DFT results

- AgLi (Pm$\bar{3}$m), in the unit cell of LiIn: MACE-MPA-0 (machine-learned potential) (remark: without LO-TO splitting) maximum zone-center phonon frequency (no LO-TO splitting) 228 cm^-1
- TiMo$_{3}$S$_{5}$Se$_{3}$ (P3m1): GFN1-xTB (tight binding) (remark: doubtful: it relaxed to a cell whose proportions differ from the given one's by over 8%; without LO-TO splitting) maximum zone-center phonon frequency (no LO-TO splitting) 389 cm^-1
- InAlSb2 (P3m1), +2% uniaxial strain along [11-20]: DFT-LDA (remark: without LO-TO splitting) maximum zone-center phonon frequency (no LO-TO splitting) 311 cm^-1
- TiHfGe$_{2}$Si$_{2}$ (F222): MACE-MPA-0 (machine-learned potential) (remark: without LO-TO splitting) maximum zone-center phonon frequency (no LO-TO splitting) 307 cm^-1
- wurtzite CdTe (P63mc), +1.6% biaxial strain in the (0001) plane: GGA-PBEsol (remark: without LO-TO splitting) maximum zone-center phonon frequency (no LO-TO splitting) 144 cm^-1 [observed: unstrained CdTe (F-43m): highest zone-centre phonon = 141 cm⁻¹ (Raman scattering)]
- InN, biaxially strained by +3% in the (0001) plane: r²SCAN (remark: without LO-TO splitting) maximum zone-center phonon frequency (no LO-TO splitting) 545 cm^-1 [observed: InN (F-43m): highest zone-centre phonon = 457 cm⁻¹ (film, Raman scattering)]
- omega-phase Ti, under biaxial strain of +3% in the (10$\bar{1}$0) plane, other dimensions fixed: MEAM (force field) (remark: without LO-TO splitting) maximum zone-center phonon frequency (no LO-TO splitting) 195 cm^-1
- Pb2SSe (R-3m), at 1 GPa: MACE-MPA-0 (machine-learned potential) (remark: without LO-TO splitting) maximum zone-center phonon frequency (no LO-TO splitting) 184 cm^-1